Calculated properties

crystal	space group	case	method	remark	result	lab value
As3P	R-3m	(10-11)-oriented surface, 5.4-Å-thick slab	LDA	doubtful: it includes the strain energy of another functional's geometry	surface energy 0.38 J/m2	-
Cs4SnTe4	P-43m	-	HSE06	-	theoretical band gap 2.09 eV	-
Pt3PdSi4	Pm	Au-on-Pd substitution (AuPd), 1-in-4 replacement	MACE-MPA-0 (machine-learned potential)	-	substitution energy 1.58 eV	-
In2Cu	Fm-3m	neutral In vacancy defect (VIn), 24-atom supercell	PBE+D3	-	density of states within about 0.4 eV of the Fermi level 0.367 states/eV per atom	-
MoGaAs	I4mm	(100)-oriented surface, 6.6-Å-thick slab	r2SCAN	doubtful: it includes the strain energy of another functional's geometry	surface energy 1.91 J/m2	-
ordered In0.5Ga0.5As	P3m1	(11-20)-oriented surface, 10.4-Å-thick slab	r2SCAN	-	ionization potential 5.25 eV	-
Ge4SSeTe2	Pm	neutral native Se interstitial (Se_i), -1.5% biaxial strain in the (010) plane of the ordered structure, 32-atom supercell, referenced to the pure elements	PBEsol	-	formation energy 1.13 eV	-
Fe2Co3PtNi2	Pmmm	-	AM05	doubtful: it includes the strain energy of another functional's geometry	formation energy -0.07 eV/atom	-
CdTe	-	slab cut parallel to the (110) plane, around 12 angstroms thick, outermost tellurium swapped out for sulfur	PBE	-	theoretical band gap 0.81 eV	-
Au	-	-	CHGNet 0.3.0 (machine-learned potential)	-	longitudinal speed of sound in a polycrystal 2.556 km/s; transverse speed of sound in a polycrystal 0.655 km/s; elastic Debye temperature 84.67 K	longitudinal speed of sound = 3240 m/s, or 3.24 km/s (293 K, hard drawn), transverse speed of sound = 1.2 km/s (polycrystal, 295 K), Debye temperature = 178 K (fcc, 298 K, calorimetric)
InI	-	slab cut parallel to the (001) plane, around 12 angstroms thick, outermost indium swapped out for thallium	PBEsol	-	electron affinity 3.56 eV	-
MoP	P-6m2	(11-20)-oriented surface, 9.6-Å-thick slab	LDA	-	mean distance to the nearest neighbour 2.398 Å; distance between the film's outermost nuclei 8.239 Å; shortest distance between two atoms 2.351 Å	-
Rb3NaLi4O4	Pm	-	SevenNet-0 (machine-learned potential)	doubtful: the cell and its end members may not have kept one structure	energy of mixing from RbLiO and NaLiO in the Pnma structure 29.20 meV/atom	-
rock-salt ScN	Fm-3m	(001) surface, 15.8 Å film	PBE0	-	theoretical smallest direct gap 1.646 eV	bulk ScN (rock-salt, Fm-3m): smallest direct gap = 2.1 eV
Pd2Pt4Ge3	Amm2	(010)-oriented surface, 11.6-Å-thick slab	LDA	-	work function 5.37 eV	-
HfNbCrN3	P3m1	(11-20)-oriented surface, 9.5-Å-thick slab	r2SCAN	doubtful: the gap is so narrow that the bands may be crossed or inverted	theoretical smallest direct gap 0.049 eV	-
MgSnSSe	R3m	(11-20)-oriented surface, 5.9-Å-thick slab	LDA	-	electron affinity 3.52 eV	-
In3W	Fm-3m	-	PBE	-	formation energy 0.92 eV/atom	-
SiO2	-	slab cut parallel to the (0001) plane, ca. 7 Å thick	PBE0@PBE	-	ionization potential 10.23 eV	-
Al2Cu	-	(100) film, about 9 Å thick	PBEsol	-	work function 4.13 eV	-
TaWGe4	Cmmm	(100)-oriented surface, 4.7-Å-thick slab	PBEsol	-	surface energy 1.79 J/m2	-
CoSBr	-	nanosheet	PBE	-	work function 5.72 eV	-
rocksalt NaF	-	(001)-oriented surface, 9.4-Å-thick slab	rSCAN	-	ionization potential 7.28 eV	-
β-Si3N4	P63/m	S-on-N substitution (SN) (site 1 of 2), 1-in-16 replacement	PBE	-	substitution energy 4.91 eV	-
Pd3Cu	I4/mmm	(100)-oriented surface, 5.7-Å-thick slab	PBEsol	-	surface energy 1.90 J/m2	-
HfSiTe	P4/nmm	(100)-oriented surface, 5.5-Å-thick slab	RPBE	-	work function 4.08 eV	-
ordered Hf0.5Ti0.5Si2	P2/c	(001)-oriented surface, 6.1-Å-thick slab	PBE	-	mean distance to the nearest neighbour 2.510 Å; distance between the film's outermost nuclei 4.976 Å; shortest distance between two atoms 2.445 Å	-
Y4Sb2S3	P-6m2	-	PBEsol	-	volume 26.5 Å³/atom	-
In2GaAlAs4	Pmm2	-	PBE0	-	theoretical band gap 1.80 eV	-
ordered Hf0.5Zr0.5O2	P21	(001)-oriented surface, 5.2-Å-thick slab	PBEsol	-	mean distance to the nearest neighbour 1.976 Å; distance between the film's outermost nuclei 4.541 Å; shortest distance between two atoms 1.916 Å	-
SrHfC3N6	R3	Ca-on-Sr substitution (CaSr), 1-in-4 replacement	HSE06@PBE	-	theoretical widest gap near the Fermi level 4.904 eV; theoretical gap between filled and empty levels 4.904 eV	-
ordered CdSe0.5Te0.5	P3m1	(11-20)-oriented surface, 9.1-Å-thick slab	PBE	-	surface energy 0.17 J/m2	-